First-principles data

Within r²SCAN+U, Cu₃Ni₁₆O₁₉ (#146) is found to have a largest atomic moment of 1.66 μB and a magnetisation of 0.00 T.

Within DFT (r2SCAN), Mn2SiB2 (Cmmm) is found to have a largest atomic moment of 2.34 μB, a magnetisation of 0.00 T, a size of the spin polarisation at Fermi level of 0.00 % and a lead of parallel spins over the best other order of -185 meV per magnetic atom.

Y₃Zr₂Sn₂Bi (#63) was studied in DFT (r2SCAN) (remark: the magnetic order is undecided), where its largest atomic moment equals 0.05 μB, its magnetisation equals 0.01 T, its size of the spin polarisation at Fermi level equals 5 % and its lead of parallel spins over the best other order equals 0.0 meV per magnetic atom.

Sr₂₃O₂₂(O₂)₂ (#47) was studied in DFT (r2SCAN) (remark: the magnetic order is undecided), where its largest atomic moment equals 0.24 μB, its magnetisation equals 0.03 T, its size of the spin polarisation at Fermi level equals 80 % and its lead of parallel spins over the best other order equals 0.0 meV per magnetic atom.

Within DFT (r2SCAN), Ba₅W₄O₁₅ (#164) (remark: the magnetic order is undecided) is found to have a largest atomic moment of 0.06 μB, a magnetisation of 0.01 T, a size of the spin polarisation at Fermi level of 0.00 % and a lead of parallel spins over the best other order of 0.0 meV per magnetic atom.

Within DFT (r2SCAN), Nb₃C₂O₂ (#164) (remark: the magnetic order is undecided) is found to have a largest atomic moment of 0.14 μB, a magnetisation of 0.09 T, a size of the spin polarisation at Fermi level of 67 % and a lead of parallel spins over the best other order of -0.4 meV per magnetic atom.

MnCo (P4/mmm) was studied in DFT (r2SCAN), where its largest atomic moment equals 3.44 μB, its magnetisation equals 0.49 T, its size of the spin polarisation at Fermi level equals 52 % and its lead of parallel spins over the best other order equals -116 meV per magnetic atom.

Within r²SCAN+U, Co₈(TeO₄)(SO₄)₇ (#35) is found to have a largest atomic moment of 2.63 μB, a magnetisation of 0.00 T and a lead of parallel spins over the best other order of -7 meV per magnetic atom.

LiGdGe₃₀Te₂₄Se₈ (#8) was studied in r²SCAN+rVV10 (remark: the magnetic order is undecided), where its largest atomic moment equals 7.00 μB, its magnetisation equals 0.05 T and its lead of parallel spins over the best other order equals 0.0 meV per magnetic atom.

lacunar spinel GaNb₄Se₈ was studied in DFT (r2SCAN) (remark: the magnetic order is undecided), where its largest atomic moment equals 0.13 μB, its magnetisation equals 0.03 T and its lead of parallel spins over the best other order equals 2 meV per magnetic atom.

Hf₆BiN₂ (#162) was studied in DFT (r2SCAN) (remark: the magnetic order is undecided), where its largest atomic moment equals 0.02 μB, its magnetisation equals 0.02 T and its size of the spin polarisation at Fermi level equals 0.00 %.

SrLaO (#12) was studied in r²SCAN+rVV10 (remark: the magnetic order is undecided), where its largest atomic moment equals 0.09 μB, its magnetisation equals 0.00 T and its size of the spin polarisation at Fermi level equals 46 %.

Within DFT (r2SCAN), Co15Ge2Si3 (I4/mmm) is found to have a largest atomic moment of 1.96 μB, a magnetisation of 1.15 T, a size of the spin polarisation at Fermi level of 44 % and a lead of parallel spins over the best other order of 59 meV per magnetic atom.

In the lab, BaMnO3 (P63/mmc) shows an ordered moment of 1.31 μB (for Mn, 1.7 K, neutron powder diffraction). Within DFT (r2SCAN), 2H-BaMnO₃ (#194) is found to have a largest atomic moment of 2.39 μB, a magnetisation of 0.00 T and a lead of parallel spins over the best other order of -160 meV per magnetic atom.

MnAl2B (Cmcm) was studied in DFT (r2SCAN), where its largest atomic moment equals 1.08 μB, its magnetisation equals 0.00 T, its size of the spin polarisation at Fermi level equals 0.00 % and its lead of parallel spins over the best other order equals -49 meV per magnetic atom.

Within r²SCAN+U+rVV10, CoCr₃Cl₁₂ (#12) (remark: the magnetic order is undecided) is found to have a largest atomic moment of 2.74 μB, a magnetisation of 0.30 T and a lead of parallel spins over the best other order of 0.0 meV per magnetic atom.

Within r²SCAN+U+rVV10, MnHfO₃ (#148) is found to have a largest atomic moment of 4.21 μB, a magnetisation of 0.00 T and a lead of parallel spins over the best other order of -12 meV per magnetic atom.

Pd₃Cl₈ (#166) was studied in DFT (r2SCAN), where its largest atomic moment equals 0.74 μB, its magnetisation equals 0.00 T, its size of the spin polarisation at Fermi level equals 0.00 % and its lead of parallel spins over the best other order equals -6.5 meV per magnetic atom.

Within DFT (r2SCAN), BeAl7Ta16O48 (Amm2) is found to have a largest atomic moment of 0.18 μB, a magnetisation of 0.02 T and a lead of parallel spins over the best other order of -9 meV per magnetic atom.

Within r²SCAN+rVV10, EuICl (Pmmn) (remark: the magnetic order is undecided) is found to have a largest atomic moment of 6.88 μB, a magnetisation of 0.69 T and a lead of parallel spins over the best other order of 0.0 meV per magnetic atom.

Within r²SCAN+rVV10, Ba₂MgIr₂ (#12) (remark: the magnetic order is undecided) is found to have a largest atomic moment of 0.23 μB, a magnetisation of 0.00 T, a size of the spin polarisation at Fermi level of 0.00 % and a lead of parallel spins over the best other order of -2 meV per magnetic atom.

Mn₂Fe(CN)₆ (#162) was studied in DFT (r2SCAN), where its largest atomic moment equals 4.22 μB, its magnetisation equals 0.00 T and its lead of parallel spins over the best other order equals -9 meV per magnetic atom.

CsTi₃O₆ (#12) was studied in DFT (r2SCAN) (remark: the magnetic order is undecided), where its largest atomic moment equals 0.26 μB, its magnetisation equals 0.08 T, its size of the spin polarisation at Fermi level equals 100 % and its lead of parallel spins over the best other order equals 0.0 meV per magnetic atom.

Li₂FeTiO₄ (#74) was studied in r²SCAN+U, where its largest atomic moment equals 3.46 μB, its magnetisation equals 0.00 T and its lead of parallel spins over the best other order equals -2 meV per magnetic atom.

Within r²SCAN+rVV10, La2TaRu3 (R-3m) (remark: the magnetic order is undecided) is found to have a largest atomic moment of 0.18 μB, a magnetisation of 0.05 T, a size of the spin polarisation at Fermi level of 25 % and a lead of parallel spins over the best other order of 1 meV per magnetic atom.

Within DFT (r2SCAN), Ag2CdO4 (Fd-3m) is found to have a largest atomic moment of 0.73 μB, a magnetisation of 0.47 T, a size of the spin polarisation at Fermi level of 50 % and a lead of parallel spins over the best other order of 4 meV per magnetic atom.

NaV₄S₈ (#8) was studied in DFT (r2SCAN) (remark: the magnetic order is undecided), where its largest atomic moment equals 1.33 μB, its magnetisation equals 0.22 T and its size of the spin polarisation at Fermi level equals 100 %.

Within DFT (PBEsol), Co₂CN (#187) is found to have a largest atomic moment of 0.52 μB, a magnetisation of 0.00 T, a size of the spin polarisation at Fermi level of 0.00 % and a lead of parallel spins over the best other order of -4 meV per magnetic atom.

Fe₂GaB₂ (#141) was studied in DFT (r2SCAN), where its largest atomic moment equals 1.56 μB, its magnetisation equals 0.77 T, its size of the spin polarisation at Fermi level equals 85 % and its lead of parallel spins over the best other order equals 46.2 meV per magnetic atom.

Within DFT (r2SCAN), Zr₃MnPd₁₂ (#123) (remark: the magnetic order is undecided) is found to have a largest atomic moment of 4.28 μB, a magnetisation of 0.00 T, a size of the spin polarisation at Fermi level of 0.00 % and a lead of parallel spins over the best other order of -1 meV per magnetic atom.

Within r²SCAN+U, GdCuMg₂Mo₆O₁₆ (#156) (remark: the magnetic order is undecided) is found to have a largest atomic moment of 6.84 μB, a magnetisation of 0.27 T and a lead of parallel spins over the best other order of 0.0 meV per magnetic atom.

MnTi₃O₈ (#115) was studied in DFT (r2SCAN) (remark: the magnetic order is undecided), where its largest atomic moment equals 2.51 μB, its magnetisation equals 0.26 T and its lead of parallel spins over the best other order equals 0.0 meV per magnetic atom.